Relaxed structures from a DFT study of interstitial W in MoTe2 (P63/mmc)

They can include metastable forms and reference structures, such as a clean host or a free molecule. Learned potentials proposed many of the starting structures, and made any amorphous part.

A periodic cell (Mo18Te36W, charge +4), relaxed in r2SCAN+rVV10 with forces of up to 0.11 eV/Å left:
55
Lattice="10.6266 0 0 5.3133 9.2029 0 0 0 14.1809" pbc="T T T"
W 15.926 9.197 0.018
Te 5.297 1.015 1.742
Te 3.524 4.089 1.735
Te 7.089 4.095 1.718
Te 10.632 4.11 1.748
Te 1.736 1.008 1.804
Te 8.886 1.064 1.794
Te 5.359 7.169 1.799
Te 8.875 7.158 1.754
Te 12.391 7.158 1.755
Mo 3.536 2.049 3.534
Mo 7.053 2.052 3.523
Mo 5.302 5.081 3.52
Mo 8.845 5.105 3.547
Mo 10.627 2.112 3.598
Mo 12.402 5.112 3.558
Mo 7.137 8.155 3.596
Mo 10.631 8.189 3.563
Mo 14.138 8.165 3.551
Te 5.31 1.045 5.347
Te 8.836 1.036 5.341
Te 3.552 4.087 5.344
Te 7.073 4.085 5.333
Te 5.312 7.137 5.339
Te 1.78 1.034 5.368
Te 10.629 4.13 5.385
Te 8.885 7.146 5.384
Te 12.409 7.168 5.369
Te 3.534 2.037 8.804
Te 7.055 2.057 8.786
Te 10.628 2.067 8.831
Te 5.312 5.071 8.785
Te 8.871 5.12 8.845
Te 12.384 5.116 8.833
Te 7.104 8.166 8.83
Te 10.627 8.155 8.829
Te 14.158 8.168 8.804
Mo 1.799 1.036 10.616
Mo 5.311 1.016 10.61
Mo 8.804 1.05 10.573
Mo 3.541 4.092 10.615
Mo 7.094 4.097 10.625
Mo 5.314 7.091 10.572
Mo 12.402 7.155 10.641
Mo 10.638 4.115 10.658
Mo 8.882 7.155 10.655
Te 3.547 2.043 12.417
Te 7.069 2.045 12.42
Te 10.584 2.016 12.381
Te 5.309 5.096 12.425
Te 12.417 5.114 12.437
Te 7.036 8.15 12.386
Te 10.642 8.191 12.432
Te 14.213 8.201 12.368
Te 8.85 5.108 12.456

A periodic cell (Mo18Te36W, charge +2), relaxed in r2SCAN+rVV10:
55
Lattice="10.6266 0 0 5.3133 9.2029 0 0 0 14.1809" pbc="T T T"
Te 10.619 4.219 1.587
Te 8.956 7.097 1.582
Te 12.312 7.11 1.557
Te 1.804 1.052 1.73
Te 8.819 1.062 1.724
Te 3.527 4.11 1.743
Te 7.096 4.105 1.699
Te 5.324 7.109 1.723
Te 5.319 1.007 1.751
Mo 3.567 2.066 3.524
Mo 7.057 2.092 3.523
Mo 10.624 2.466 3.526
Mo 5.332 5.069 3.525
Mo 8.867 5.127 3.526
Mo 12.342 5.171 3.526
Mo 7.45 7.97 3.524
Mo 13.791 7.957 3.524
Mo 10.645 8.093 3.523
W 15.926 9.191 3.523
Te 5.319 1.005 5.298
Te 1.806 1.051 5.317
Te 8.816 1.06 5.321
Te 3.529 4.107 5.31
Te 5.321 7.11 5.329
Te 7.096 4.102 5.35
Te 10.62 4.217 5.465
Te 8.955 7.096 5.47
Te 12.311 7.109 5.491
Te 3.542 2.045 8.828
Te 7.082 2.043 8.83
Te 10.625 2.042 8.834
Te 5.311 5.111 8.828
Te 8.85 5.11 8.844
Te 12.401 5.11 8.843
Te 7.082 8.182 8.833
Te 10.625 8.185 8.844
Te 14.169 8.183 8.835
Mo 1.776 1.028 10.626
Mo 5.315 1.033 10.625
Mo 8.856 1.029 10.627
Mo 3.551 4.089 10.624
Mo 7.08 4.089 10.624
Mo 10.63 4.089 10.626
Mo 5.318 7.159 10.623
Mo 8.855 7.164 10.626
Mo 12.404 7.163 10.626
Te 3.543 2.045 12.421
Te 7.081 2.045 12.421
Te 10.626 2.042 12.418
Te 5.311 5.111 12.418
Te 8.849 5.109 12.406
Te 12.403 5.109 12.407
Te 7.081 8.181 12.416
Te 10.626 8.185 12.408
Te 14.171 8.181 12.415

A periodic cell (Mo18Te36W, net moment 2 μB), relaxed in r2SCAN+rVV10 with forces of up to 0.19 eV/Å left:
55
Lattice="10.6266 0 0 5.3133 9.2029 0 0 0 14.1809" pbc="T T T"
Te 10.637 4.213 1.582
Te 8.969 7.113 1.577
Te 12.276 7.093 1.55
Te 5.321 1.013 1.745
Te 8.836 1.086 1.748
Te 7.133 4.126 1.745
Te 5.347 7.103 1.744
Te 1.785 1.047 1.782
Te 3.527 4.114 1.751
Mo 3.584 2.074 3.529
Mo 7.053 2.08 3.526
Mo 10.584 2.467 3.531
Mo 5.324 5.073 3.531
Mo 12.307 5.146 3.529
Mo 8.966 5.179 3.529
Mo 7.431 7.92 3.528
Mo 13.729 7.903 3.527
Mo 10.612 8.102 3.527
W 15.863 9.143 3.53
Te 1.787 1.046 5.277
Te 5.323 1.012 5.308
Te 8.834 1.087 5.307
Te 3.526 4.113 5.311
Te 7.135 4.122 5.312
Te 5.349 7.104 5.318
Te 10.636 4.216 5.476
Te 8.969 7.114 5.479
Te 12.276 7.097 5.505
Te 3.542 2.045 8.822
Te 7.083 2.046 8.824
Te 10.626 2.043 8.83
Te 5.314 5.108 8.822
Te 8.851 5.112 8.833
Te 12.403 5.111 8.832
Te 7.083 8.181 8.828
Te 10.626 8.188 8.835
Te 14.169 8.182 8.831
Mo 1.778 1.029 10.621
Mo 5.317 1.036 10.621
Mo 8.857 1.032 10.623
Mo 3.552 4.09 10.62
Mo 7.085 4.092 10.621
Mo 10.632 4.094 10.619
Mo 5.319 7.157 10.619
Mo 8.859 7.165 10.622
Mo 12.403 7.163 10.621
Te 3.542 2.046 12.42
Te 7.081 2.048 12.421
Te 10.626 2.044 12.413
Te 5.313 5.11 12.417
Te 8.852 5.109 12.408
Te 12.403 5.109 12.407
Te 7.082 8.181 12.411
Te 10.627 8.187 12.409
Te 14.171 8.18 12.411

A periodic cell (Mo18Te36W, charge -2), relaxed in r2SCAN+rVV10:
55
Lattice="10.6266 0 0 5.3133 9.2029 0 0 0 14.1809" pbc="T T T"
Te 10.696 4.227 1.619
Te 5.498 7.047 1.578
Te 8.997 7.101 1.598
Te 8.789 1.11 1.672
Te 3.551 4.103 1.723
Te 7.17 4.114 1.736
Te 12.397 7.159 1.688
Te 1.812 0.991 1.751
Te 5.338 0.989 1.811
W 15.74 9.058 3.345
Mo 3.567 2.077 3.525
Mo 10.629 2.394 3.499
Mo 5.332 5.05 3.484
Mo 8.993 5.188 3.54
Mo 7.382 7.862 3.517
Mo 7.103 2.132 3.558
Mo 12.387 5.138 3.555
Mo 10.532 8.041 3.591
Mo 13.496 8.299 3.764
Te 1.749 0.948 5.198
Te 5.233 7.11 5.226
Te 5.315 1.016 5.313
Te 3.576 4.082 5.332
Te 7.117 4.157 5.321
Te 8.848 1.209 5.354
Te 10.674 4.159 5.439
Te 8.9 7.085 5.508
Te 12.235 7.018 5.61
Te 3.541 2.045 8.799
Te 7.081 2.051 8.806
Te 10.633 2.05 8.831
Te 5.309 5.11 8.819
Te 8.854 5.108 8.828
Te 12.407 5.109 8.836
Te 7.084 8.181 8.821
Te 10.624 8.191 8.835
Te 14.175 8.191 8.829
Mo 1.79 1.028 10.616
Mo 5.315 1.045 10.614
Mo 8.849 1.043 10.621
Mo 3.55 4.076 10.62
Mo 7.087 4.084 10.615
Mo 10.631 4.099 10.625
Mo 5.327 7.157 10.622
Mo 8.857 7.156 10.619
Mo 12.406 7.168 10.618
Te 3.547 2.044 12.429
Te 7.076 2.049 12.421
Te 10.634 2.046 12.415
Te 5.314 5.104 12.414
Te 8.856 5.11 12.415
Te 12.407 5.12 12.412
Te 7.094 8.185 12.413
Te 10.632 8.189 12.41
Te 14.177 8.19 12.411

A periodic cell (Mo18Te36W, charge -1, net moment 1 μB), relaxed in r2SCAN+rVV10:
55
Lattice="10.6266 0 0 5.3133 9.2029 0 0 0 14.1809" pbc="T T T"
Te 10.639 4.195 1.583
Te 8.961 7.123 1.578
Te 12.264 7.085 1.561
Te 5.325 1.026 1.736
Te 8.835 1.078 1.742
Te 3.533 4.115 1.75
Te 5.346 7.108 1.738
Te 1.786 1.039 1.782
Te 7.141 4.131 1.76
Mo 3.59 2.077 3.528
Mo 7.063 2.078 3.527
Mo 10.579 2.464 3.531
Mo 5.326 5.086 3.531
Mo 12.289 5.13 3.53
Mo 9.008 5.199 3.53
Mo 7.429 7.922 3.527
Mo 13.718 7.895 3.526
Mo 10.594 8.107 3.529
W 15.853 9.14 3.531
Te 1.79 1.04 5.275
Te 5.326 1.024 5.317
Te 8.833 1.08 5.314
Te 3.535 4.11 5.315
Te 7.142 4.127 5.299
Te 5.346 7.111 5.323
Te 10.638 4.197 5.481
Te 8.96 7.124 5.479
Te 12.265 7.093 5.495
Te 3.542 2.045 8.816
Te 7.083 2.048 8.819
Te 10.627 2.044 8.827
Te 5.314 5.108 8.817
Te 8.851 5.113 8.834
Te 12.406 5.111 8.833
Te 7.083 8.181 8.825
Te 10.626 8.189 8.838
Te 14.172 8.183 8.828
Mo 1.778 1.029 10.62
Mo 5.315 1.038 10.62
Mo 8.855 1.032 10.621
Mo 3.554 4.086 10.62
Mo 7.082 4.09 10.62
Mo 10.631 4.092 10.618
Mo 5.319 7.154 10.619
Mo 8.857 7.164 10.623
Mo 12.404 7.163 10.621
Te 3.542 2.046 12.423
Te 7.082 2.048 12.422
Te 10.627 2.044 12.415
Te 5.315 5.11 12.42
Te 8.852 5.109 12.408
Te 12.405 5.109 12.405
Te 7.082 8.182 12.414
Te 10.628 8.19 12.407
Te 14.173 8.181 12.413

A periodic cell (Mo18Te36W, charge +1, net moment 1 μB), relaxed in r2SCAN+rVV10:
55
Lattice="10.6266 0 0 5.3133 9.2029 0 0 0 14.1809" pbc="T T T"
Te 10.627 4.21 1.586
Te 8.957 7.104 1.581
Te 12.296 7.101 1.563
Te 5.319 1.011 1.748
Te 8.813 1.058 1.734
Te 3.528 4.112 1.745
Te 7.114 4.115 1.717
Te 5.317 7.105 1.733
Te 1.808 1.051 1.75
Mo 3.576 2.073 3.526
Mo 7.055 2.096 3.524
Mo 10.617 2.461 3.527
Mo 5.334 5.066 3.527
Mo 8.923 5.155 3.527
Mo 12.319 5.164 3.528
Mo 7.442 7.962 3.524
Mo 13.777 7.952 3.525
Mo 10.63 8.088 3.526
W 15.914 9.183 3.525
Te 1.809 1.048 5.302
Te 5.32 1.01 5.304
Te 8.811 1.057 5.314
Te 3.529 4.109 5.312
Te 7.115 4.113 5.334
Te 5.317 7.109 5.32
Te 10.626 4.21 5.469
Te 8.956 7.104 5.471
Te 12.296 7.103 5.49
Te 3.541 2.044 8.825
Te 7.082 2.044 8.827
Te 10.626 2.042 8.832
Te 5.312 5.11 8.826
Te 8.85 5.111 8.841
Te 12.402 5.11 8.839
Te 7.082 8.182 8.831
Te 10.626 8.186 8.842
Te 14.17 8.183 8.833
Mo 1.776 1.028 10.624
Mo 5.315 1.034 10.623
Mo 8.856 1.03 10.625
Mo 3.551 4.088 10.623
Mo 7.081 4.089 10.623
Mo 10.63 4.09 10.623
Mo 5.317 7.158 10.622
Mo 8.855 7.164 10.624
Mo 12.404 7.163 10.624
Te 3.542 2.045 12.421
Te 7.082 2.046 12.42
Te 10.626 2.043 12.417
Te 5.312 5.111 12.418
Te 8.85 5.109 12.406
Te 12.403 5.109 12.406
Te 7.081 8.182 12.415
Te 10.627 8.186 12.408
Te 14.172 8.181 12.414

A periodic cell (Mo18Te36W, charge +3, net moment 3 μB), relaxed in r2SCAN+rVV10:
55
Lattice="10.6266 0 0 5.3133 9.2029 0 0 0 14.1809" pbc="T T T"
Te 7.093 4.098 1.744
Te 1.756 1.017 1.84
Te 5.313 1.026 1.763
Te 8.869 1.018 1.832
Te 3.541 4.096 1.76
Te 10.63 4.099 1.776
Te 5.313 7.178 1.835
Te 8.862 7.162 1.777
Te 12.398 7.163 1.778
Mo 3.556 2.058 3.555
Mo 7.066 2.064 3.551
Mo 10.621 2.076 3.609
Mo 5.318 5.09 3.55
Mo 8.848 5.109 3.566
Mo 12.402 5.114 3.57
Mo 7.106 8.163 3.61
Mo 10.627 8.187 3.571
Mo 14.142 8.168 3.61
Te 1.791 1.038 5.38
Te 5.318 1.042 5.36
Te 8.835 1.041 5.381
Te 3.555 4.093 5.359
Te 7.08 4.09 5.36
Te 10.629 4.117 5.383
Te 5.314 7.136 5.382
Te 8.877 7.151 5.384
Te 12.382 7.153 5.388
Te 3.559 2.051 8.786
Te 7.062 2.053 8.79
Te 10.625 2.066 8.791
Te 5.31 5.085 8.792
Te 8.86 5.112 8.814
Te 12.385 5.111 8.815
Te 7.104 8.163 8.793
Te 10.622 8.16 8.815
Te 14.148 8.164 8.796
Mo 1.799 1.036 10.563
Mo 5.313 1.015 10.604
Mo 8.832 1.041 10.563
Mo 3.538 4.09 10.605
Mo 7.091 4.093 10.609
Mo 10.622 4.112 10.623
Mo 5.319 7.125 10.565
Mo 8.873 7.139 10.623
Mo 12.382 7.144 10.62
Te 10.626 2.024 12.337
Te 7.069 8.184 12.341
Te 14.183 8.186 12.332
Te 3.542 2.04 12.397
Te 7.078 2.041 12.399
Te 5.309 5.103 12.4
Te 8.846 5.104 12.429
Te 12.398 5.106 12.416
Te 10.626 8.176 12.413
W -0.001 0 14.177

A periodic cell (Mo18Te36W, charge +2), relaxed in r2SCAN+rVV10:
55
Lattice="10.6266 0 0 5.3133 9.2029 0 0 0 14.1809" pbc="T T T"
Te 10.587 4.154 1.525
Te 7.204 4.083 1.565
Te 5.503 7.084 1.639
Te 8.975 7.102 1.61
Te 5.307 1.081 1.725
Te 8.79 1.066 1.711
Te 12.366 7.261 1.733
Te 1.704 1.026 1.83
Te 3.545 4.228 1.84
Mo 3.571 2.08 3.53
Mo 7.038 2.227 3.525
Mo 10.464 2.413 3.524
Mo 5.708 5.042 3.529
Mo 8.904 5.065 3.527
Mo 12.029 5.127 3.531
Mo 14.201 6.556 3.536
Mo 7.374 7.952 3.528
Mo 10.535 8.217 3.529
W 15.63 9.032 3.524
Te 1.7 1.024 5.223
Te 3.548 4.227 5.223
Te 5.303 1.084 5.329
Te 8.782 1.056 5.33
Te 12.357 7.256 5.333
Te 5.507 7.087 5.42
Te 8.978 7.1 5.446
Te 7.207 4.078 5.489
Te 10.585 4.145 5.531
Te 7.085 2.038 8.834
Te 10.629 2.041 8.829
Te 3.536 2.053 8.817
Te 5.315 5.108 8.834
Te 8.86 5.116 8.845
Te 12.404 5.117 8.831
Te 7.097 8.185 8.831
Te 10.636 8.193 8.831
Te 14.18 8.181 8.83
Mo 1.779 1.029 10.622
Mo 5.305 1.039 10.621
Mo 8.868 1.029 10.624
Mo 3.549 4.094 10.622
Mo 7.089 4.085 10.621
Mo 10.636 4.093 10.622
Mo 5.326 7.163 10.621
Mo 8.874 7.174 10.618
Mo 12.409 7.166 10.62
Te 7.081 2.042 12.411
Te 10.629 2.043 12.414
Te 3.536 2.053 12.424
Te 5.316 5.109 12.409
Te 8.86 5.117 12.398
Te 12.403 5.121 12.412
Te 7.098 8.186 12.412
Te 10.634 8.191 12.412
Te 14.18 8.178 12.415

A periodic cell (Mo18Te36W, net moment 2 μB), relaxed in r2SCAN+rVV10:
55
Lattice="10.6266 0 0 5.3133 9.2029 0 0 0 14.1809" pbc="T T T"
Te 1.779 1.052 1.742
Te 5.301 1.052 1.744
Te 3.541 4.134 1.729
Te 7.074 4.113 1.743
Te 10.635 4.114 1.744
Te 5.318 7.189 1.737
Te 8.853 7.174 1.741
Te 12.391 7.19 1.737
Te 8.853 1.052 1.756
Mo 3.536 2.087 3.534
Mo 7.069 2.068 3.535
Mo 10.632 2.067 3.534
Mo 5.307 5.141 3.533
Mo 8.85 5.124 3.533
Mo 12.397 5.143 3.532
Mo 7.084 8.204 3.534
Mo 10.617 8.201 3.534
Mo 14.165 8.197 3.534
Te 1.78 1.049 5.326
Te 5.302 1.048 5.325
Te 8.854 1.048 5.314
Te 3.541 4.133 5.337
Te 7.074 4.112 5.326
Te 10.635 4.114 5.324
Te 5.319 7.185 5.327
Te 8.854 7.173 5.327
Te 12.391 7.186 5.328
Te 14.139 8.306 8.649
Te 7.048 1.963 8.733
Te 10.595 1.985 8.709
Te 8.816 4.942 8.727
Te 3.507 2.185 8.8
Te 7.091 8.336 8.822
Te 10.563 8.329 8.796
Te 5.351 5.233 8.936
Te 12.259 5.261 8.961
Mo 8.845 1.024 10.627
Mo 1.741 1.229 10.628
Mo 5.257 1.183 10.627
Mo 7.123 3.796 10.626
Mo 10.505 3.792 10.628
Mo 3.502 4.162 10.628
W 7.426 6.383 10.627
Mo 10.18 6.421 10.632
Mo 5.093 7.521 10.63
Mo 12.559 7.53 10.63
Te 5.35 5.232 12.319
Te 12.257 5.26 12.298
Te 7.095 8.336 12.435
Te 7.049 1.963 12.521
Te 10.595 1.982 12.546
Te 3.506 2.184 12.454
Te 8.815 4.94 12.529
Te 10.562 8.331 12.463
Te 14.142 8.307 12.61

A periodic cell (Mo18Te36W, net moment 4 μB), relaxed in r2SCAN+rVV10 with forces of up to 0.11 eV/Å left:
55
Lattice="10.6266 0 0 5.3133 9.2029 0 0 0 14.1809" pbc="T T T"
Te 1.778 1.051 1.745
Te 5.304 1.053 1.745
Te 3.542 4.128 1.725
Te 7.076 4.115 1.743
Te 10.637 4.118 1.745
Te 5.314 7.185 1.74
Te 8.853 7.176 1.744
Te 12.391 7.189 1.741
Te 8.854 1.054 1.757
Mo 3.536 2.084 3.535
Mo 7.07 2.071 3.535
Mo 10.633 2.069 3.535
Mo 5.304 5.137 3.534
Mo 8.851 5.125 3.535
Mo 12.402 5.139 3.534
Mo 7.08 8.202 3.535
Mo 10.618 8.203 3.535
Mo 14.164 8.198 3.535
Te 1.779 1.048 5.326
Te 5.304 1.049 5.326
Te 8.854 1.05 5.314
Te 3.542 4.126 5.343
Te 7.075 4.114 5.328
Te 10.636 4.115 5.324
Te 5.315 7.182 5.327
Te 8.853 7.174 5.327
Te 12.392 7.185 5.327
Te 14.139 8.318 8.647
Te 7.082 1.992 8.715
Te 10.578 2.026 8.674
Te 8.824 4.966 8.729
Te 7.046 8.313 8.788
Te 10.589 8.333 8.772
Te 3.492 2.095 8.856
Te 5.332 5.219 8.928
Te 12.287 5.265 8.95
Mo 8.872 1.045 10.627
Mo 5.384 1.146 10.627
Mo 1.571 1.163 10.626
Mo 7.114 3.826 10.626
Mo 10.54 3.828 10.625
Mo 3.5 4.152 10.626
W 7.418 6.408 10.629
Mo 10.194 6.445 10.631
Mo 5.083 7.503 10.631
Mo 12.559 7.553 10.627
Te 5.329 5.217 12.329
Te 12.286 5.264 12.306
Te 3.493 2.095 12.393
Te 7.081 1.994 12.539
Te 8.823 4.963 12.525
Te 7.048 8.315 12.468
Te 10.587 8.336 12.484
Te 10.578 2.027 12.576
Te 14.137 8.32 12.61

A periodic cell (Mo18Te36W, charge -1, net moment 1 μB), relaxed in r2SCAN+rVV10:
55
Lattice="10.6266 0 0 5.3133 9.2029 0 0 0 14.1809" pbc="T T T"
Te 1.77 1.027 1.773
Te 5.313 1.02 1.783
Te 8.856 1.018 1.78
Te 3.534 4.098 1.783
Te 7.076 4.09 1.787
Te 10.622 4.088 1.777
Te 5.304 7.168 1.782
Te 8.847 7.163 1.777
Te 12.38 7.154 1.767
Mo 3.534 2.043 3.574
Mo 7.08 2.037 3.573
Mo 10.624 2.042 3.574
Mo 5.303 5.118 3.573
Mo 8.848 5.112 3.574
Mo 12.382 5.115 3.574
Mo 7.075 8.185 3.575
Mo 10.617 8.172 3.574
Mo 14.146 8.17 3.574
Te 1.77 1.028 5.376
Te 5.313 1.019 5.364
Te 8.855 1.018 5.365
Te 3.536 4.098 5.362
Te 7.076 4.088 5.358
Te 10.623 4.089 5.372
Te 5.305 7.166 5.367
Te 8.847 7.162 5.37
Te 12.379 7.152 5.382
Te 3.7 2.118 8.731
Te 8.767 5.061 8.681
Te 5.39 5.157 8.741
Te 7.176 2.074 8.754
Te 14.048 8.1 8.831
Te 10.531 1.981 8.91
Te 6.976 8.133 8.906
Te 12.358 4.947 8.981
Te 10.486 8.213 8.976
W 3.204 0.259 10.667
Mo 8.707 0.891 10.665
Mo 5.565 1.298 10.664
Mo 1.836 2.646 10.658
Mo 7.111 4.101 10.662
Mo 10.248 4.139 10.664
Mo 3.931 4.158 10.663
Mo 8.702 6.811 10.663
Mo 5.132 7.068 10.662
Mo 12.36 7.122 10.664
Te 12.358 4.946 12.342
Te 10.535 1.977 12.415
Te 6.977 8.128 12.422
Te 10.486 8.214 12.355
Te 14.05 8.099 12.497
Te 3.698 2.123 12.594
Te 7.176 2.074 12.574
Te 8.766 5.061 12.643
Te 5.391 5.159 12.584

A periodic cell (Mo18Te36W, charge -1, net moment 3 μB), relaxed in r2SCAN+rVV10:
55
Lattice="10.6266 0 0 5.3133 9.2029 0 0 0 14.1809" pbc="T T T"
Te 1.766 1.024 1.774
Te 5.309 1.02 1.782
Te 8.853 1.02 1.778
Te 3.532 4.098 1.783
Te 7.078 4.093 1.792
Te 10.625 4.09 1.777
Te 5.304 7.166 1.779
Te 8.851 7.163 1.777
Te 12.387 7.156 1.763
Mo 3.531 2.042 3.572
Mo 7.079 2.037 3.572
Mo 10.62 2.044 3.574
Mo 5.3 5.119 3.572
Mo 8.853 5.115 3.573
Mo 12.383 5.119 3.575
Mo 7.077 8.18 3.574
Mo 10.622 8.171 3.573
Mo 14.148 8.172 3.574
Te 1.767 1.024 5.372
Te 5.31 1.019 5.36
Te 8.853 1.019 5.366
Te 3.533 4.096 5.362
Te 7.079 4.091 5.351
Te 10.624 4.091 5.371
Te 5.305 7.165 5.368
Te 8.851 7.164 5.37
Te 12.386 7.157 5.386
Te 3.667 2.104 8.737
Te 7.122 2.104 8.702
Te 5.39 5.102 8.695
Te 8.773 5.061 8.675
Te 10.513 1.992 8.892
Te 6.987 8.103 8.894
Te 14.119 8.143 8.898
Te 12.371 4.959 8.982
Te 10.507 8.218 8.974
W 3.19 0.233 10.667
Mo 8.624 1.071 10.665
Mo 5.551 1.303 10.667
Mo 1.806 2.642 10.659
Mo 3.921 4.148 10.662
Mo 7.104 4.098 10.664
Mo 10.244 4.136 10.664
Mo 8.723 6.807 10.662
Mo 5.243 6.915 10.664
Mo 12.356 7.123 10.666
Te 12.368 4.957 12.342
Te 10.518 1.988 12.43
Te 6.988 8.099 12.434
Te 14.12 8.142 12.433
Te 10.506 8.221 12.361
Te 3.663 2.108 12.59
Te 7.122 2.106 12.63
Te 5.388 5.1 12.631
Te 8.774 5.061 12.65

A periodic cell (Mo18Te36W, charge -2), relaxed in r2SCAN+rVV10 with forces of up to 0.16 eV/Å left:
55
Lattice="10.6266 0 0 5.3133 9.2029 0 0 0 14.1809" pbc="T T T"
Te 1.763 1.025 1.785
Te 5.297 1.037 1.778
Te 8.847 1.031 1.803
Te 7.091 4.098 1.806
Te 10.615 4.096 1.785
Te 5.313 7.181 1.808
Te 8.85 7.166 1.81
Te 12.387 7.159 1.779
Te 3.445 4.051 1.922
Mo 3.519 1.989 3.63
Mo 7.053 2.056 3.59
Mo 10.633 2.056 3.589
Mo 5.3 5.121 3.588
Mo 8.854 5.094 3.604
Mo 12.325 5.14 3.63
Mo 7.062 8.202 3.605
Mo 10.638 8.2 3.583
Mo 14.151 8.166 3.59
Te 1.745 1.023 5.42
Te 5.307 1.02 5.401
Te 8.848 1.033 5.356
Te 3.524 4.096 5.39
Te 7.064 4.1 5.389
Te 10.606 4.081 5.417
Te 5.302 7.159 5.391
Te 8.859 7.168 5.362
Te 12.38 7.174 5.399
Te 14.029 8.235 8.53
Te 7.042 1.92 8.554
Te 9.024 5.198 8.595
Te 7.211 8.251 8.632
Te 10.636 2.055 8.708
Te 10.63 8.203 8.743
Te 5.489 5.217 8.82
Te 3.554 2.212 8.939
Te 12.555 5.06 8.956
Mo 7.431 3.852 10.289
Mo 5.206 7.563 10.305
Mo 8.805 0.996 10.425
Mo 1.69 0.944 10.509
Mo 10.511 4.075 10.515
Mo 12.433 7.268 10.541
Mo 5.377 1.02 10.553
Mo 8.932 7.175 10.558
Mo 3.915 4.292 10.807
W 6.251 5.665 11.421
Te 3.493 2.013 12.286
Te 7.143 2.048 12.303
Te 10.571 2.015 12.283
Te 12.363 5.116 12.265
Te 14.185 8.241 12.329
Te 8.842 5.126 12.418
Te 7.083 8.157 12.387
Te 10.66 8.208 12.369
Te 4.922 4.878 13.406

A periodic cell (Mo18Te36W, charge -2), relaxed in r2SCAN+rVV10:
55
Lattice="10.6266 0 0 5.3133 9.2029 0 0 0 14.1809" pbc="T T T"
Te 10.639 4.08 1.739
Te 5.325 7.154 1.741
Te 8.868 7.159 1.736
Te 12.406 7.16 1.735
Te 1.777 1.016 1.752
Te 5.33 1.023 1.754
Te 8.871 1.016 1.754
Te 3.535 4.085 1.766
Te 7.113 4.081 1.763
Mo 3.547 2.03 3.548
Mo 10.634 2.04 3.545
Mo 5.322 5.109 3.535
Mo 8.875 5.11 3.54
Mo 12.393 5.119 3.542
Mo 7.093 8.172 3.546
Mo 10.639 8.174 3.538
Mo 14.173 8.17 3.547
Mo 7.1 2.037 3.553
Te 1.776 1.02 5.341
Te 5.326 1.013 5.338
Te 8.871 1.02 5.346
Te 3.552 4.095 5.332
Te 7.096 4.1 5.334
Te 10.637 4.091 5.348
Te 5.324 7.152 5.341
Te 8.875 7.153 5.335
Te 12.4 7.155 5.341
Te 7.321 8.276 8.626
Te 3.659 2.179 8.717
Te 6.994 2.161 8.711
Te 14.003 8.268 8.662
Te 10.646 2.063 8.81
Te 12.431 5.072 8.849
Te 8.827 5.078 8.872
Te 10.655 8.218 8.899
Te 5.322 5.135 8.97
W 5.371 8.875 10.325
Mo 8.534 1.106 10.542
Mo 2.165 1.111 10.576
Mo 5.333 1.177 10.64
Mo 10.646 4.096 10.628
Mo 8.874 7.12 10.612
Mo 12.425 7.097 10.614
Mo 3.551 4.009 10.72
Mo 7.081 3.98 10.723
Mo 5.292 6.647 11.105
Te 10.642 1.895 12.235
Te 8.891 5.079 12.448
Te 7.166 8.113 12.424
Te 14.101 8.147 12.422
Te 10.643 8.177 12.372
Te 12.371 5.082 12.472
Te 3.592 2.008 12.581
Te 7.084 1.984 12.555
Te 5.344 4.707 12.802

A periodic cell (Mo18Te36W, charge -2), relaxed in r2SCAN+rVV10 with forces of up to 0.18 eV/Å left:
55
Lattice="10.6266 0 0 5.3133 9.2029 0 0 0 14.1809" pbc="T T T"
Te 5.296 1.05 1.747
Te 1.777 1.058 1.739
Te 3.537 4.136 1.716
Te 7.074 4.113 1.746
Te 10.636 4.111 1.749
Te 5.328 7.193 1.743
Te 8.855 7.174 1.724
Te 12.387 7.187 1.739
Te 8.847 1.045 1.755
Mo 3.534 2.101 3.535
Mo 7.065 2.071 3.536
Mo 10.626 2.06 3.537
Mo 5.302 5.14 3.537
Mo 8.849 5.143 3.536
Mo 12.404 5.14 3.536
Mo 7.109 8.209 3.533
Mo 10.605 8.193 3.533
Mo 14.162 8.188 3.537
Te 5.299 1.045 5.323
Te 8.849 1.043 5.321
Te 1.783 1.057 5.33
Te 7.076 4.113 5.329
Te 10.631 4.111 5.322
Te 5.329 7.19 5.325
Te 8.857 7.175 5.346
Te 12.382 7.183 5.331
Te 3.539 4.136 5.355
Te 14.138 8.302 8.646
Te 7.029 1.952 8.723
Te 10.601 1.983 8.704
Te 8.823 4.946 8.735
Te 3.488 2.201 8.78
Te 5.369 5.239 8.933
Te 12.265 5.272 8.948
Te 7.094 8.336 8.854
Te 10.531 8.336 8.854
Mo 8.845 1.021 10.61
Mo 1.749 1.246 10.636
Mo 5.228 1.222 10.626
Mo 7.125 3.791 10.61
Mo 10.498 3.77 10.642
Mo 3.5 4.163 10.614
W 7.452 6.357 10.639
Mo 5.092 7.509 10.62
Mo 12.564 7.534 10.617
Mo 10.208 6.364 10.652
Te 5.367 5.239 12.31
Te 12.247 5.245 12.303
Te 7.113 8.346 12.415
Te 10.546 8.342 12.423
Te 7.047 1.961 12.505
Te 10.593 1.971 12.545
Te 3.499 2.217 12.465
Te 8.827 4.932 12.538
Te 14.149 8.306 12.594
